Computed values

crystal, space group, system, experiment, theory, remark, result
Ru4CoAl5, P4/mmm, -, -, optB88-vdW, -, D(E) averaged from about 0.2 eV below to about 0.2 eV above EF 0.736 states/eV per atom
V2Ru3Zn, P4/mmm, -, -, PBEsol, -, E_form -0.29 eV per atom
rhombohedral TlCoF6, R-3, -, -, r2SCAN, -, E_form -2.03 eV per atom
tetragonal Zr4GaSi, I422, -, -, MS2, -, D(E) averaged from about 0.2 eV below to about 0.2 eV above EF 0.757 states/eV per atom
rhombohedral Cu3SbTeS3, R3m, -, -, SevenNet-0 (machine-learned potential), -, E_form -0.19 eV per atom
RaMgPH, P3m1, -, -, HSEsol, without LO-TO splitting, ω_max(Γ) 999 cm⁻¹
monoclinic ordered CdSe0.25Te0.75, Pm, -1.5% biaxial strain in the (001) plane, -, r2SCAN, -, softest optical mode frequency at q = 0 (negative if unstable) 26.04 cm⁻¹
hexagonal WC, P-6m2, +0.8% uniaxial strain along [0001], -, optPBE-vdW, without LO-TO splitting, ω_max(Γ) 588 cm⁻¹
monoclinic CaY3Pt4Mg2, C2, -, -, GAM, -, theoretical band gap 0.00 eV
CuBiS2, Pnma, -, volume = 21.81 Å³/atom (diffraction), PBEsol, -, cell volume per atom 21.2 Å³ per atom
tetragonal Ta2Pd3Ru3Si4, I4/mmm, -, -, vdW-DF-cx, -, D(E) averaged from about 0.4 eV below to about 0.4 eV above EF 0.651 states/eV per atom
orthorhombic In4GaBP6, C222, -, -, PET-OMat-S (machine-learned potential), -, E_form -0.15 eV per atom
trigonal CaMg2BiAs, P3m1, -, -, PET-OMAD-S (machine-learned potential), -, Voigt–Reuss–Hill shear modulus 26.63 GPa; E_VRH 65.92 GPa; stiffness matrix element C11 79.53 GPa; stiffness matrix element C12 30.80 GPa; stiffness matrix element C13 24.47 GPa; stiffness matrix element C33 62.60 GPa
tetragonal Na2AsH, I4mm, -, -, PET-OMAD-S (machine-learned potential), -, E_form -0.32 eV per atom
orthorhombic LaSe2, Pma2, -, -, PBEsol, -, cell volume per atom 25.0 Å³ per atom
tetragonal ordered Sn0.25Si0.25Ge0.5, P-4m2, -, -, HSE06, -, theoretical direct band gap 0.726 eV
Rh3NiAl4, P4/mmm, -, -, WC, -, theoretical band gap 0.00 eV
tetragonal CuAgMnSbS4, I-4, -, -, r2SCAN, -, mass density 4.438 g cm⁻³; nearest-neighbor distance averaged over all atoms 2.365 Å; a 5.685 Å; c-axis length 11.03 Å; average distance from Cu to its 4 nearest neighbors 2.287 Å; average distance from Ag to its 4 nearest neighbors 2.543 Å
tetragonal V3ZnCu, I4mm, -, -, PET-OMat-S (machine-learned potential), -, Voigt–Reuss–Hill shear modulus 54.42 GPa; E_VRH 145.3 GPa; stiffness matrix element C11 220.8 GPa; stiffness matrix element C12 122.1 GPa; stiffness matrix element C13 109.5 GPa; stiffness matrix element C33 202.1 GPa
triclinic Bi5SbO8S, P1, -, -, PBEsol, -, vt (polycrystal) 1.618 km/s; ΘD (elastic) 201.5 K
LiTiRuAs, F-43m, -, -, PBEsol, -, E_form -0.62 eV per atom
tetragonal ordered MgHf0.5Zr0.5Rh2, P4/mmm, -, -, PBEsol, -, B0 169 GPa
monoclinic ordered Zr0.5Ti0.5Te2, C2/m, -, -, rVV10, -, cell volume per atom 29.7 Å³ per atom
cubic RhAu3, Pm-3m, -, -, r2SCAN, -, theoretical band gap 0.00 eV